Calculated properties

Sn2YTlO6 [I-42m] | DFT-LDA | D(E) averaged from about 0.2 eV below to about 0.2 eV above E_F 0.043 states/eV per atom
Li7AgO4 [P2/m] | MACE-MPA-0 (machine-learned potential) | lowest optical phonon frequency at Γ (imaginary shown as negative) -97.30 cm^-1
Ga2B3N3P2 [Cm] | GGA-PBE | calculated band gap 1.08 eV
Nb2SnBaO6 [P4/mmm], ε_biax = -3% in the (001) plane | SevenNet-0 (machine-learned potential) | atomic volume 13.5 A^3/atom
AlGa3InSb5 [Imm2], +2.4% (001) biaxial strain, out-of-plane dimension fixed | GGA-PBE | average nearest-neighbor distance 2.762 angstrom | shortest In–neighbor distance in the first coordination shell 2.872 angstrom | maximum distance from In to its first-shell neighbors 2.872 angstrom
Cu2Sb [P4/nmm] | WC | D(E) averaged from about 0.2 eV below to about 0.2 eV above E_F 0.294 states/eV per atom
NbScSr4Se8 [C2/m] | GGA-PBE | E_form -1.52 eV per atom
rorisite (CaFCl) [P4/nmm] | GW (G0W0 from PBE) | calculated band gap 9.04 eV
NiV2B [I-4] | GGA-PBE | magnetic moment 0.00 μB/atom
CSi2O6 [C222], at 12 GPa | SevenNet-0 (machine-learned potential) | atomic volume 11.1 A^3/atom
CuAgS [Cmcm] | GGA-PBE | atomic volume 19.3 A^3/atom [experiment: volume 18.00 Å³/atom (diffraction)]
Hg4SSe3 [P3m1] | revTPSS (remark: doubtful: it includes the strain energy of another functional's geometry) | E_form -0.13 eV per atom
CuLaOSe [P4/nmm], +3% (001) biaxial strain, out-of-plane dimension fixed | GGA-PBEsol | calculated band gap 1.37 eV [experiment: unstrained CuLaOSe (tetragonal, P4/nmm): band gap 2.82 eV (direct)]
Hg2AsCl [P3m1] | MACE-MPA-0 (machine-learned potential) | E_form -0.20 eV per atom
zinc-blende GaAs | revPBE (remark: without LO-TO splitting) | top zone-centre optical mode 252 cm^-1 [experiment: highest zone-centre phonon 269 cm⁻¹ (far-infrared ellipsometry)]
AlGa3N4 [R-3m] | HSE | calculated band gap 2.66 eV [experiment: AlGa3N4 (alloy, P63mc): band gap 3.95 eV (film, 106 nm, 300 K, spectroscopic ellipsometry)]
PtHfS2Se2 [P-3m1] | GW (G0W0 from PBE) | calculated band gap 0.55 eV
Li3Ca3SbPAs [P-6] | GGA-PBEsol | atomic volume 21.2 A^3/atom
CuMnV2S7 [C2] | GGA-PBEsol | D(E) averaged from about 0.4 eV below to about 0.4 eV above E_F 0.546 states/eV per atom | spin polarization near the Fermi level 10.19 % | largest single-site spin moment (m_max) 3.112 μB
CuCdC2O6 [R-3] | GGA-PBE | magnetic moment 0.10 μB/atom
8H-ZnS [P63mc] | HSE03 | calculated minimum vertical band gap 3.048 eV [experiment: band gap 3.83 eV (8H)]
Ga4Al2P5Sb [Pm] | RPBE+D3 | effective mass of electrons 0.14 m_e
Pb2TiVO6 [Pmm2] | DFT-LDA | atomic volume 11.4 A^3/atom
AlGa3As4 [Cm], +4.5% [001] uniaxial strain, lateral dimensions fixed | GFN1-xTB (tight binding) | E_strain 12.49 meV atom⁻¹ | axial stress under uniaxial loading (tensile positive) 3.756 GPa